MgHg2S3 (space group P3m1, #156), (11-20) face, thickness t = 8.2 Å
functional: DFT-r2SCAN
electron affinity (EA): 4.43 eV

rhombohedral CrCl3, nanosheet, 2 layers thick
functional: DFT-r2SCAN
computed bandgap energy: 2.44 eV
expt.: CrCl3 (2D monolayer of edge-sharing CrCl6 octahedra, R-3): band gap = 2.68 eV (monolayer, film, 4.3 K, scanning tunnelling spectroscopy)